DFT results

Crystal; Symmetry; Case; Theory; Remark; Result; experimental value
NeW54; P-4m2; no spin; DFT-r2SCAN; -; E_form 0.21 eV per atom; -
Zn2GaO2N; Cmc21; -; DFT-HSE06; -; calculated Eg 2.62 eV; -
niobium nickel silicide NbNiSi; Pnma, No. 62; (210) slab; DFT-r2SCAN; -; Ead (intact NH3, r2SCAN) -1.34 eV; -
Ce4Rh4Si3; C2/c; -; DFT-r2SCAN; the magnetic order is undecided; magnetic moment per atom 0.31 μ_B/atom; -
PrZnSbO; P4/nmm, No. 129; -; DFT-HSE06; 4f levels left out; calculated smallest direct gap 0.75 eV; -
AgMnP2S6; C2, No. 5; -; r2SCAN+rVV10; -; "maximum local moment m_max 3.85 μB; magnetization 0.00 T; lowest energy among non-FM spin configurations, referenced to FM -3 meV per magnetic atom"; -
(100) Ag2HgSnTe2Se2 surface; C2, No. 5; -; r2SCAN+rVV10; -; "electron affinity (semilocal DFT) 4.82 eV; semilocal ionization energy 4.96 eV"; -
barium cobalt phosphide BaCo2P2; I4/mmm, No. 139; (103) slab; DFT-r2SCAN; -; Ead (intact H2, r2SCAN) -0.21 eV; -
niobium phosphide NbP2; C2/m, No. 12; -; DFT-r2SCAN; -; E_form -0.77 eV per atom; -
Sc3GaO6; R-3; -; DD-RSH-CAM with spin-orbit coupling; -; calculated Eg 7.82 eV; -
barium copper scandium oxide Ba7Cu16ScO16; I-42m, No. 121; -; r2SCANh; -; cell volume per atom 15.8 Å3/atom; -
(021) ZrSi2-type HfSi2 surface; -; -; DFT-PBEsol; -; surface energy σ 1.61 J m⁻²; -
Mn11Sn8; Pnma; (100) surface; RPBE; on the Mn side of (100), next to Mn; "dissociation barrier of adsorbed N2 (RPBE) 1.11 eV; dissociative adsorption barrier of gas-phase N2 (RPBE) 0.60 eV; RPBE energy of N2 fragments coadsorbed on neighboring sites -0.54 eV; RPBE transition-state energy for N2 dissociation 0.598 eV"; -
NaGaTe2; I4/mcm; -; DFT-r2SCAN; -; cell volume per atom 29.1 Å3/atom; -
Zr-Cu-Zn compound ZrCu2Zn; Fm-3m, No. 225; (211) slab; DFT-r2SCAN; -; surface energy σ 1.85 J m⁻²; -
yttrium hafnium oxide Y2HfO5; Cmcm, No. 63; Si_i; r2SCAN, against HSE06's band edges; -; "EC − ED 1.58 eV; defect acceptor level above the valence band edge 4.66 eV; distance of the deepest charge transition level from the closer band edge 2.73 eV"; -
silver bismuth telluride Ag3BiTe4; C2/m, No. 12; -; the RPA on formation and cohesion (on r2SCAN's orbitals); -; "RPA formation energy -0.05 eV per atom; RPA cohesive energy 2.50 eV per atom"; -
manganese rhodium oxide MnRh2O4; Fd-3m, No. 227; -; r2SCAN+U+rVV10; -; "maximum local moment m_max 4.02 μB; magnetization 0.00 T; lowest energy among non-FM spin configurations, referenced to FM -11 meV per magnetic atom"; -
niobium boride Nb3B4; Immm, No. 71; -; DFT-PBEsol; -; bulk modulus 289 GPa; -
scandium cobalt carbide ScCoC2; P4/nmm, No. 129; -; r2SCAN+rVV10; -; cell volume per atom 9.9 Å3/atom; -
Li-Mn-Ni compound LiMn2Ni9; P4/mmm, No. 123; -; DFT-r2SCAN; -; magnetic moment per atom 1.04 μ_B/atom; -
copper zinc aluminum telluride CuZn2AlTe4; I-42m, No. 121; Hg_Al; the study of a defect (r2SCAN, against HSE06's band edges); -; defect formation energy at mid-gap under the most favorable growth conditions -0.13 eV; -
LuScO2I2; C2/m, No. 12; -; r2SCAN+rVV10; -; E_form -2.88 eV per atom; -
α-NaVO3; C2/c, No. 15; -; DFT-HSE06; -; calculated smallest direct gap 4.88 eV; band gap 3.1 eV (powder, 295 K, diffuse reflectance)